compound; space group; case; theory; remark; result; measured
AlMn; No. 123; -; DFT-LDA; "not the ground state; doubtful: it includes the strain energy of another functional's geometry"; heat of formation -0.08 eV/atom; AlMn (phase not stated): formation enthalpy -43.4 kJ/mol
CoAg; P-6m2; on the lattice of CoCu; DFT (PBE); -; magnetic moment per atom 0.76 μ_B/atom; -
SnGe2SiO8; No. 10; -0.5% biaxial strain in the (001) plane; DFT (PBEsol); -; "d_max from Si to its first coordination shell 1.847 Å; lattice strain Δd/d0 of the (001) planes 0.565 %"; -
WSn3O8; No. 47; -; PET-OMAD-S (machine-learned potential); -; atomic volume 12.1 Å^3/atom; -
NbMoS4; P-6m2; +0.5% uniaxial strain along [1-100]; GFN1-xTB (tight binding); -; calculated Eg 0.00 eV; -
Pt4AgZnIn2; No. 123; -; PW91; doubtful: it includes the strain energy of another functional's geometry; heat of formation -0.33 eV/atom; -
SrSi6N8; No. 44; -; PET-OMat-S (machine-learned potential); -; atomic volume 12.0 Å^3/atom; volume 11.64 Å³/atom (diffraction)
VTi3Si8; No. 25; on the lattice of HfTi3Si8; DFT (PBEsol); -; "mean nearest-neighbour distance 2.509 Å; avg. NN distance at the V site (10 neighbors) 2.641 Å"; -
Ga5BiAl2O12; No. 146; -; MACE-MPA-0 (machine-learned potential); -; heat of formation -2.13 eV/atom; -
Ag2ZnPbS4; No. 121; -; MS2; doubtful; N(E) within ~0.2 eV of EF 0.088 states/eV per atom; -
GeSn2S3Se3; Cm; on the lattice of ZrSn2S3Se3; rev-vdW-DF2; -; calculated lowest direct bandgap 0.571 eV; -
InBSb2; No. 115; +3% biaxial strain in the (100) plane, other dimensions held; DFT (PBEsol); -; "N(E) within ~0.2 eV of EF 0.188 states/eV per atom; avg. Fermi velocity vF 4.635 10⁵ m/s; strain energy per atom 18.78 meV/atom; mean biaxial stress (tension positive) 3.696 GPa"; -
InSe; -; 2D sheet; DFT (PBEsol); -; CBM depth below vacuum 4.36 eV; -
GeFe2O4; No. 121; -; PET-OMat-S (machine-learned potential); "not the ground state; doubtful: it relaxed to a cell whose proportions differ from the given one's by over 8%; without LO-TO splitting"; highest-frequency Γ mode without LO–TO splitting 689 cm^-1; GeFe2O4 (Fd-3m): highest zone-centre phonon 756 cm⁻¹ (Raman)
IrNi2CuAl2; No. 115; on the lattice of IrPt2CuAl2; revPBE; doubtful; N(E) within ~0.2 eV of EF 0.870 states/eV per atom; -
Mn4GaAlB4; No. 65; +2% biaxial strain in the (010) plane; DFT (PBEsol); doubtful; strain energy per atom 8.457 meV/atom; -